Calculated properties

DFT (PBEsol) run on hexagonal Li3Sb in P63/mmc (remark: without LO-TO splitting) finished: ω_max(Γ) = 424 cm-1
SevenNet-0 (machine-learned potential) run on VNiSi in F-43m (remark: without LO-TO splitting) finished: ω_max(Γ) = 325 cm-1
AM05 run on orthorhombic Ba1 I1 P1 Pb1 in Pmm2 (remark: without LO-TO splitting) finished: ω_max(Γ) = 259 cm-1
DFT-LDA run on rhombohedral S1 Se1 Sn2 in R-3m (remark: without LO-TO splitting) finished: ω_max(Γ) = 185 cm-1
GFN1-xTB (tight binding) run on B20 CoSi in P213, +2% uniaxial deformation along [001] (remark: without LO-TO splitting) finished: ω_max(Γ) = 410 cm-1; vs observed: unstrained CoSi (P213): highest zone-centre phonon 420 cm⁻¹ (single crystal, infrared reflectivity)
rev-vdW-DF2 run on 1T-PtS2, in the PtSe2 lattice (remark: without LO-TO splitting) finished: ω_max(Γ) = 303 cm-1; vs observed: PtS2 (P-3m1): highest zone-centre phonon 343 cm⁻¹ (film, Raman)
CHGNet 0.3.0 (machine-learned potential) run on cubic Cs2 F6 Si1 in Fm-3m, under 5 GPa (remark: without LO-TO splitting) finished: ω_max(Γ) = 656 cm-1; vs observed: Cs2 F6 Si1 (Fm-3m) at ambient pressure: highest zone-centre phonon 723 cm⁻¹ (powder, infrared absorption in Nujol mull)
SevenNet-l3i5 (machine-learned potential) run on Mg3Al2S6 in R3 (remark: without LO-TO splitting) finished: ω_max(Γ) = 418 cm-1
MACE-MPA-0 (machine-learned potential) run on Y2ZrSiO7 in Cm (remark: without LO-TO splitting) finished: ω_max(Γ) = 891 cm-1
PET-OMAD-S (machine-learned potential) run on SiC in Amm2, +1% biaxial strain in the (001) plane (remark: without LO-TO splitting) finished: ω_max(Γ) = 835 cm-1; vs observed: unstrained SiC (3C (zinc blende), F-43m): highest zone-centre phonon 797.5 cm⁻¹ (292 K, FTIR reflectance)
DFT (PBE) run on fluorite-type LaH2 in Fm-3m, +1.5% uniaxial strain along [001], other dimensions held (remark: without LO-TO splitting) finished: ω_max(Γ) = 921 cm-1
DFT (PBEsol) run on tetragonal Ba2 I6 Na1 Tl1 in P4/mmm (remark: without LO-TO splitting) finished: ω_max(Γ) = 133 cm-1
PET-OMat-S+D3(BJ) (machine-learned potential) run on 4H-ZnS (remark: without LO-TO splitting) finished: ω_max(Γ) = 344 cm-1; vs observed: ZnS (F-43m): highest zone-centre phonon 277 cm⁻¹ (Raman scattering at room temperature)
MACE-MPA-0 (machine-learned potential) run on orthorhombic Al7 Cu4 Ru1 in Pmmm (remark: without LO-TO splitting) finished: ω_max(Γ) = 434 cm-1
PET-OMat-S (machine-learned potential) run on Pt3Te2, sheet, +1% biaxial strain in its plane (remark: without LO-TO splitting) finished: ω_max(Γ) = 192 cm-1
DFT (PBE) run on tetragonal Hf1 N2 Zr1 in P4/mmm, (001) in-plane biaxial strain of +1.6% (remark: without LO-TO splitting) finished: ω_max(Γ) = 505 cm-1
MACE-MPA-0 (machine-learned potential) run on cubic I1 K1 O6 Pb2 in Fm-3m (remark: without LO-TO splitting) finished: ω_max(Γ) = 717 cm-1
PET-OMat-S (machine-learned potential) run on Pb2Zn2S3Se in P3m1 (remark: without LO-TO splitting) finished: ω_max(Γ) = 292 cm-1
DFT (PBEsol) run on tetragonal Br2 Cs1 I1 Pb1 in P4/mmm (remark: without LO-TO splitting) finished: ω_max(Γ) = 89 cm-1
GFN1-xTB (tight binding) run on monoclinic As5 Ga6 Sb1 in Cm (remark: without LO-TO splitting) finished: ω_max(Γ) = 234 cm-1
bond-order (force field) run on trigonal Cd2 Se1 Te1 in P3m1 (remark: without LO-TO splitting) finished: ω_max(Γ) = 215 cm-1
PET-OMat-S (machine-learned potential) run on Ta3Si in Pm-3n, on the lattice of V3Si (remark: without LO-TO splitting) finished: ω_max(Γ) = 418 cm-1
PET-MAD-S 1.6 (machine-learned potential) run on tetragonal Al2 Ga1 N3 in I-4m2 (remark: without LO-TO splitting) finished: ω_max(Γ) = 783 cm-1
DFT (r2SCAN) run on cubic Ba1 Hf1 O6 Sr1 Ti1 in F-43m (remark: without LO-TO splitting) finished: ω_max(Γ) = 822 cm-1
PET-MAD-S 1.6+D3(BJ) (machine-learned potential) run on AlCl3, sheet, +2% biaxial strain in its plane (remark: without LO-TO splitting) finished: ω_max(Γ) = 478 cm-1
SevenNet-0 (machine-learned potential) run on CdHgZn2S4 in P3m1 (remark: without LO-TO splitting) finished: ω_max(Γ) = 297 cm-1
PET-OMat-S (machine-learned potential) run on hexagonal Cu6 Ir1 Rh1 in P-6m2 (remark: without LO-TO splitting) finished: ω_max(Γ) = 244 cm-1
MACE-MPA-0+D3(BJ) (machine-learned potential) run on monoclinic In8 S1 Se7 in Cm (remark: without LO-TO splitting) finished: ω_max(Γ) = 264 cm-1
WC run on rutile TiO2, biaxially strained by +2.25% in the (001) plane, cell otherwise fixed (remark: without LO-TO splitting) finished: ω_max(Γ) = 747 cm-1; vs observed: unstrained TiO2 (rutile, P42/mnm): highest zone-centre phonon 826 cm⁻¹ (Raman-active B2g mode)
DFT (PBEsol) run on tetragonal Fe1 O2 Sr1 in P4/mmm (remark: without LO-TO splitting) finished: ω_max(Γ) = 500 cm-1
PBE+U run on TiSiO4 in F-43m (remark: without LO-TO splitting) finished: ω_max(Γ) = 1044 cm-1
DFT (PBEsol) run on tetragonal Mo1 O6 W1 in P4mm (remark: without LO-TO splitting) finished: ω_max(Γ) = 1009 cm-1